compound  space group  system  observed  theory  remark  result
ordered In$_{0.5}$Al$_{0.5}$I$_{2}$  #11  $\mathrm{v_{In}}$[0] defect, 24-site supercell  -  TASK  -  net spin magnetic moment per cell 1 Bohr magnetons; largest single-site spin moment (m$_{max}$) 0.363 Bohr magnetons
Co$_{2}$Ru$_{5}$(11-20) slab  #166  5.3 Å thick film  -  PBEsol  -  surface energy σ 3.0 J m-2
PdSr$_{3}$Ba(100) slab  #107  12.1 Å thick film  -  HSE06  -  computed band-gap energy 0.0 eV
NbTi$_{2}$C$_{2}$N  #107  $\mathrm{v_{Ti}}$[0] defect (next to 5 C and 1 N), 30-site supercell  -  r2SCAN  -  mean outward displacement of first-shell atoms from the defect site 0.068 Å; maximum change in position of a host atom 0.103 Å
Ni$_{2}$Co$_{3}$Fe$_{2}$  #160  -  -  r2SCAN  -  enthalpy of formation 0.0 eV/atom
CaFAt  #129  -  -  rVV10  -  volume per atom 26 Å³ per atom
MnGe4Se5  -  (100) film, about 9 Å thick  -  r2SCAN  -  largest single-site spin moment (m$_{max}$) 4.383 Bohr magnetons
Ti$_{3}$C$_{2}$Si  #194  -  -  r2SCAN-L  -  average DOS within approximately ±0.4 eV of the Fermi level 0.317 states/eV per atom
In$_{5}$YLa$_{4}$(110) slab  #123  10.8 Å thick film  -  r2SCAN  -  computed band-gap energy 0.0 eV
cadmium metastannate (CdSnO$_{3}$)  #11  (010)-oriented surface, 11.4 Å thick film  -  HSEsol  -  ionization potential 6.7 eV
Ti5Sn  Cmmm  (100) surface, 4.0 Å film  -  PBEsol  -  average DOS within approximately ±0.2 eV of the Fermi level 1.497 states/eV per atom
Zn$_{9}$Mg$_{2}$Ca  #12  $\mathrm{Al_{Zn}}$ defect (site 2 of 3), substituted fraction x = 1/27  -  r2SCAN  -  substitution energy E$_{sub}$ 0.2 eV
NbTaHf  #156  -  -  BEEF-vdW  doubtful: it includes the strain energy of another functional's geometry  enthalpy of formation 0.1 eV/atom
Sr3NiPtO6  R-3c  neutral Pt interstitial, 44-atom cell, from the pure elements  -  r2SCAN  -  ΔE$_{f}$ 3.4 eV
CdSiPAs(010) slab  #9  8.1 Å thick film  -  HSE06  -  surface energy σ 0.7 J m-2
InAu$_{2}$Th  -  (110) slab, thickness ≈ 12 Å, Pd substituted for the outermost Au  -  PBEsol  -  computed band-gap energy 0.0 eV
Al$_{2}$Pd$_{2}$Ti$_{3}$  #166  $\mathrm{C_{i}}$[0] defect, 28-atom supercell, elemental reference states  -  HSE06  doubtful: it includes the strain energy of another functional's geometry  ΔE$_{f}$ 0.9 eV
CdHgZn3Se5  Imm2  (100) surface, 8.2 Å film  -  HSE03  -  computed minimum direct energy gap 1.914 eV
Pd8SnSb2  C2/m  (100) surface, 13.8 Å film  -  HSE06  -  average DOS within approximately ±0.2 eV of the Fermi level 0.315 states/eV per atom
h-boron nitride  #194  -  band gap = 6.08 eV (hexagonal layered, two-photon excitation spectroscopy)  HSE06  -  computed band-gap energy 5.5 eV
PtNi2Cu3  P3m1  (11-20) surface, 5.2 Å film  -  HISS  -  computed band-gap energy 0.0 eV
Ni$_{4}$Si  #87  $\mathrm{Zn_{Ni}}$ defect, with 6.25% zinc  -  PBEsol  -  average DOS within approximately ±0.4 eV of the Fermi level 0.989 states/eV per atom
Pt3Al  Pm-3m  -  -  HSE06  -  computed band-gap energy 0.0 eV
Bi$_{2}$AuF$_{12}$  #2  2D form, 2L  -  rVV10  doubtful: the cells may differ in a second way, such as a distortion that only some of them made, so their differences needn't come from the stated change  average DOS within approximately ±0.2 eV of the Fermi level 0.244 states/eV per atom
Y3IrPtAgIn3  P3  neutral Ag-on-In antisite, 27-atom cell  -  r2SCAN  -  average DOS within approximately ±0.4 eV of the Fermi level 0.540 states/eV per atom
In$_{3}$Se$_{4}$  #166  $\mathrm{Ta_{In}}$ defect (6-fold site), with 16.7% tantalum  -  BEEF-vdW  -  average DOS within approximately ±0.4 eV of the Fermi level 0.507 states/eV per atom
Sr$_{3}$AsClBr$_{2}$  #123  $\mathrm{Cl_{Br}}$[0] defect, 28-atom supercell, elemental reference states  -  optPBE-vdW  doubtful: it includes the strain energy of another functional's geometry  ΔE$_{f}$ -0.4 eV
Sc$_{6}$As$_{5}$Se  #12  $\mathrm{Sc_{i}}$[0] defect, 36-site supercell  -  r2SCAN  -  maximum change in position of a host atom 0.435 Å
In2Sn7  P-31m  (10-10) surface, 9.8 Å film  -  PBEsol  -  surface energy σ 0.5 J m-2
V$_{2}$MgO$_{4}$  #141  $\mathrm{Ni_{V}}$ defect, substituted fraction x = 1/8  -  PBEsol+DMFT  -  highest long-lived on-site d-electron moment in the paramagnetic (PM) phase 1.876 Bohr magnetons; largest instantaneous d-shell magnetic moment 2.072 Bohr magnetons
PtRh$_{3}$Sr$_{2}$  #166  $\mathrm{v_{Rh}}$[0] defect, 24-site supercell  -  r2SCAN  -  average DOS within approximately ±0.4 eV of the Fermi level 0.730 states/eV per atom
Ga$_{4}$CuPt$_{2}$Ba  #166  $\mathrm{v_{Ba}}$[0] defect, 32-site supercell  -  r2SCAN  -  mean outward displacement of first-shell atoms from the defect site -0.181 Å; maximum change in position of a host atom 0.351 Å